Calculations on ordered Zr0.5Ti0.5Pb (Pmma) with r2SCAN yield a density of states within about 0.4 eV of the Fermi energy of 0.512 states/eV per atom.

Calculations on HfZrGe2O8 (I-4) (under biaxial strain of -4.5% in the (001) plane) with MACE-MPA-0 (machine-learned potential) yield a volume of 10 Å3/atom.

Calculations on Al3BN4 (Cmc21) with PBE+D3(BJ) yield a volume of 9 Å3/atom.

With rev-vdW-DF2, we obtain for GeBi2Te4 (R3m) a volume of 33 Å3/atom. Experiment gives GeBi2Te4 (R-3m) a volume of 29.61 Å³/atom (diffraction).

Calculations on strontium aluminum niobate (P4/mmm) (under biaxial strain of -1.6% in the (001) plane) with PBE0@PBE yield a calculated band-gap energy of 3.2 eV.

Calculations on Lu4Ti3O12 (R-3) (under biaxial strain of -2% in the (0001) plane) with r2SCAN yield a strain along the (0001) plane normal of 2.437 %.

With LDA, we obtain for Al2B3N3P2 (Cm) (at a pressure of 15 GPa) a mh* (harmonic average over directions) of 0.449 m₀.

With PBEsol, we obtain for Cd2MnO4 (Fmmm) a volume of 11 Å3/atom.